{"compound": "orthorhombic FePtPdCu", "space_group": "F222, #22", "method": "GGA-PBEsol", "average DOS within approximately ±0.4 eV of the Fermi level [states/eV per atom]": 0.563, "spin polarization around the Fermi energy [%]": -39.02, "maximum local spin moment [μ_B]": 3.179}
{"compound": "Sc2InAl", "space_group": "P4/mmm", "method": "TPSS", "average DOS within approximately ±0.4 eV of the Fermi level [states/eV per atom]": 0.841}
{"compound": "monoclinic Nb₂VAl₃", "space_group": "C2/m, #12", "method": "GGA-PBEsol", "average DOS within approximately ±0.4 eV of the Fermi level [states/eV per atom]": 0.591, "G_VRH [GPa]": 69.73, "E_VRH [GPa]": 181.8, "highest Gamma-point phonon wavenumber of the calculated cell [cm^-1]": 330.6, "Voigt-Reuss-Hill Poisson ratio ν_VRH": 0.303, "longitudinal sound speed in the polycrystalline material [km s⁻¹]": 6.617}
{"compound": "tetragonal CaRhSn", "space_group": "P4/nmm, #129", "method": "r²SCAN+D3(BJ)-ATM", "average DOS within approximately ±0.4 eV of the Fermi level [states/eV per atom]": 0.607}
{"compound": "orthorhombic Ag₂FeVS₄", "space_group": "Amm2, #38", "method": "r²SCAN", "remark": "not the ground state", "average DOS within approximately ±0.4 eV of the Fermi level [states/eV per atom]": 0.359, "spin polarization around the Fermi energy [%]": 50.08, "G_VRH [GPa]": 13.79, "E_VRH [GPa]": 38.67, "highest Gamma-point phonon wavenumber of the calculated cell [cm^-1]": 390.3, "maximum local spin moment [μ_B]": 3.570}
{"compound": "orthorhombic AuAgSn", "space_group": "Imm2, #44", "method": "HISS+SOC", "average DOS within approximately ±0.4 eV of the Fermi level [states/eV per atom]": 0.261}
{"compound": "monoclinic NiPt", "space_group": "C2/m, #12", "method": "GGA-PBEsol", "average DOS within approximately ±0.4 eV of the Fermi level [states/eV per atom]": 1.409, "spin polarization around the Fermi energy [%]": -50.23, "maximum local spin moment [μ_B]": 0.781, "lab value": "Ni0.5Pt0.5 (alloy, Fm-3m): ordered moment = 0.28 μB (for Ni, magnetic diffuse neutron scattering)"}
{"compound": "Sc4HfTiIn6", "space_group": "I4/mmm", "system": "+2.25% biaxial strain in the (001) plane", "method": "LDA", "average DOS within approximately ±0.4 eV of the Fermi level [states/eV per atom]": 0.926, "maximum local spin moment [μ_B]": 0.013}
{"compound": "Au2Ge2BiSb", "space_group": "Pm", "method": "BEEF-vdW", "average DOS within approximately ±0.4 eV of the Fermi level [states/eV per atom]": 0.527, "ΔH_mix relative to AuGeBi (P3m1) and AuGeSb (P3m1) [meV per atom]": 4.155}
{"compound": "orthorhombic Ni₄Ag", "space_group": "Immm, #71", "method": "BLYP", "average DOS within approximately ±0.4 eV of the Fermi level [states/eV per atom]": 1.445, "spin polarization around the Fermi energy [%]": -57.34, "maximum local spin moment [μ_B]": 0.580}
{"compound": "4Ha-TaSe₂", "system": "-3% biaxial (0001) strain at constant perpendicular cell length", "method": "HSE06+D3(BJ)", "average DOS within approximately ±0.4 eV of the Fermi level [states/eV per atom]": 0.531, "strain energy per atom [meV per atom]": 28.85, "mean biaxial stress (tension positive) [GPa]": -7.557}
{"compound": "orthorhombic ZrCu₂SiGe", "space_group": "Cmcm, #63", "method": "r²SCAN+SOC", "average DOS within approximately ±0.4 eV of the Fermi level [states/eV per atom]": 0.264, "ΔH_mix relative to ZrCu₂Si₂ (I4/mmm) and ZrCu₂Ge₂ (I4/mmm) [meV per atom]": 4.852}
{"compound": "Sc6NiRu2Ir3", "space_group": "C2/m", "method": "HISS", "average DOS within approximately ±0.4 eV of the Fermi level [states/eV per atom]": 0.258}
{"compound": "tetragonal Si₃MoRu₂", "space_group": "P4/mmm, #123", "method": "rVV10", "average DOS within approximately ±0.4 eV of the Fermi level [states/eV per atom]": 0.502}
{"compound": "hexagonal Ti₃C₂Ge", "space_group": "P6₃/mmc, #194", "system": "biaxial ε_∥ = +1.6%, (0001) plane", "method": "OFR2", "average DOS within approximately ±0.4 eV of the Fermi level [states/eV per atom]": 0.335}
{"compound": "orthorhombic ScNi₂In", "space_group": "Immm, #71", "method": "HSE", "average DOS within approximately ±0.4 eV of the Fermi level [states/eV per atom]": 0.469}
{"compound": "tetragonal Mo₈SiGe₃", "space_group": "P422, #89", "method": "GGA-PBEsol", "average DOS within approximately ±0.4 eV of the Fermi level [states/eV per atom]": 0.803}
{"compound": "In6SeS3", "space_group": "Pm", "method": "HISS", "average DOS within approximately ±0.4 eV of the Fermi level [states/eV per atom]": 0.132, "ΔH_mix relative to In₃Se₂ (R3̄m) and In₃S₂ (R3̄m) [meV per atom]": 2.194}
{"compound": "monoclinic BaSrPd₂Ag", "space_group": "C2, #5", "method": "r²SCAN", "average DOS within approximately ±0.4 eV of the Fermi level [states/eV per atom]": 0.367, "highest Gamma-point phonon wavenumber of the calculated cell [cm^-1]": 145.9, "ΔH_mix relative to Sr₂Pd₂Ag (Immm) and Ba₂Pd₂Ag (Immm) [meV per atom]": 6.087}
{"compound": "Mg2CdSc6In3", "space_group": "C2/m", "method": "WC", "average DOS within approximately ±0.4 eV of the Fermi level [states/eV per atom]": 0.919}
{"compound": "orthorhombic CaCdCu₄O₆", "space_group": "Pmm2, #25", "system": "biaxial ε_∥ = -1.5%, (100) plane", "method": "OFR2", "average DOS within approximately ±0.4 eV of the Fermi level [states/eV per atom]": 0.286}
{"compound": "monoclinic Sc₆BiAs₂Se₃", "space_group": "C2/m, #12", "method": "WC", "average DOS within approximately ±0.4 eV of the Fermi level [states/eV per atom]": 0.468}
{"compound": "orthorhombic Zr₄Zn₃AgIn₄", "space_group": "Imm2, #44", "method": "GGA-PBEsol", "average DOS within approximately ±0.4 eV of the Fermi level [states/eV per atom]": 0.475, "highest Gamma-point phonon wavenumber of the calculated cell [cm^-1]": 223.1}
{"compound": "LaEuPd6Au4", "space_group": "Immm", "method": "HISS", "average DOS within approximately ±0.4 eV of the Fermi level [states/eV per atom]": 0.239, "spin polarization around the Fermi energy [%]": 4.65, "maximum local spin moment [μ_B]": 6.969}
{"compound": "Co6ZnGaSn4", "space_group": "P6/mmm", "system": "on the lattice of Co6ZnGaGe4", "method": "HSE12s", "average DOS within approximately ±0.4 eV of the Fermi level [states/eV per atom]": 0.336, "spin polarization around the Fermi energy [%]": -22.17, "maximum local spin moment [μ_B]": 1.863}
{"compound": "AlB2-type TiB₂", "space_group": "P6/mmm, #191", "method": "HSE", "average DOS within approximately ±0.4 eV of the Fermi level [states/eV per atom]": 0.112}
{"compound": "tetragonal Sr₄Rh₄PbSi₃", "space_group": "I4mm, #107", "method": "OFR2", "average DOS within approximately ±0.4 eV of the Fermi level [states/eV per atom]": 0.540}
{"compound": "triclinic YCuTe₂O₈", "space_group": "P1̄, #2", "system": "in the YCuW₂O₈ lattice", "method": "r²SCAN", "average DOS within approximately ±0.4 eV of the Fermi level [states/eV per atom]": 0.200}
{"compound": "Sc3In3SnGe2Al3", "space_group": "P-1", "method": "GGA-PBEsol", "average DOS within approximately ±0.4 eV of the Fermi level [states/eV per atom]": 0.418, "G_VRH [GPa]": 37.21, "E_VRH [GPa]": 96.41, "highest Gamma-point phonon wavenumber of the calculated cell [cm^-1]": 263.2, "ΔH_mix relative to ScInSnAl (Pmmm) and ScInGeAl (Pmmm) [meV per atom]": 6.056, "Voigt-Reuss-Hill Poisson ratio ν_VRH": 0.295}
{"compound": "orthorhombic Ti₅Si", "space_group": "Cmmm, #65", "method": "r²SCAN", "average DOS within approximately ±0.4 eV of the Fermi level [states/eV per atom]": 1.152}
{"compound": "trigonal PbSi₅C₄Ge₂", "space_group": "P3m1, #156", "method": "GGA-PBEsol", "average DOS within approximately ±0.4 eV of the Fermi level [states/eV per atom]": 0.247}
{"compound": "tetragonal Ag₂CdSe₄", "space_group": "I4₁/a, #88", "system": "at a pressure of 2 GPa", "method": "r²SCAN", "remark": "doubtful: the cell's symmetry or starting geometry may have kept it from a lower structure", "average DOS within approximately ±0.4 eV of the Fermi level [states/eV per atom]": 0.320}